Computed values

Formula	Space group	Case	Functional	Mean atomic volume [Å^3/atom]	expt.
Al5 As2 P1 Sb2	Imm2, No. 44	-	GGA-PBEsol	24.6	-
Al1 Hf4 N2 Te1	P-6m2, No. 187	-	LAK	16.6	-
Ga1 La1 Pd1 Y1	Amm2, No. 38	-	r²SCAN	25.2	-
nickel orthosilicate	Fd-3m, No. 227	-	PET-OMat-S (machine-learned potential)	9.6	volume 9.30 Å³/atom (293 K, diffraction)
AgZrRuRh	F-43m	-	PET-OMat-S (machine-learned potential)	16.6	-
Mg2SnGeSe6	R3	-	r²SCAN	23.6	-
Ag1 Mg1 Pd1 Zn1	F-43m, No. 216	-	rSCAN	15.6	-
B1 In4 P1 Sb4	R3m, No. 160	-	SevenNet-l3i5 (machine-learned potential)	31.6	-
AlBP2	R3m	at 2 GPa	mBEEF	15.6	-
YP5	P21/m	+1.6% uniaxial strain along [010]	HSE	20.4	-
Ir1 Lu1	P63/mmc, No. 194	+2.4% uniaxial strain along [0001]	GGA-PBEsol	21.1	unstrained Ir1 Lu1 (Pm-3m): volume 18.46 Å³/atom (diffraction)
SnH4	I-43m	-	DFT-LDA	14.0	-
As4 Ga1 In3	Amm2, No. 38	-	GGA-PBEsol	28.3	-
C6 Si5 Sn1	P3m1, No. 156	-2.4% biaxial strain in the (0001) plane	PET-OMat-S+D3(BJ) (machine-learned potential)	10.7	-
Pb2 S4 Sn1 Zn1	Pmm2, No. 25	-	PET-OMAD-S (machine-learned potential)	22.8	-
B2 Ca1 Ga2 O7	R32, No. 155	at 2 GPa	HISS	13.4	-
Cd2 Zn1	Fm-3m, No. 225	-	r2SCAN+rVV10	21.0	-
tetragonal scheelite bismuth vanadate	-	+1.5% biaxial strain in the (110) plane	r²SCAN	12.9	unstrained BiVO4 (Pbcn): volume 13.51 Å³/atom (diffraction)
I2 Pb3 S2	C2/m, No. 12	-	SCAN+rVV10	34.2	-
Mg1 O2 Zn1	Cmmm, No. 65	+0.75% biaxial strain in the (001) plane	r²SCAN	12.4	-
cuprite cuprous oxide	-	at 4 GPa	vdW-DF-cx	12.5	Cu2O (Pn-3m) at ambient pressure: volume 12.97 Å³/atom (diffraction)
Co1 In1	Pm-3m, No. 221	-	r2SCAN+rVV10	14.9	-
δ′-NbN	P63/mmc	+1.5% uniaxial strain along [1-100]	HISS	10.5	unstrained NbN (P63/mmc): volume 10.55 Å³/atom (diffraction)
germanium	P-62m, No. 189	-	GGA-PBEsol	18.4	Ge (Fd-3m): volume 22.63 Å³/atom (298 K, diffraction)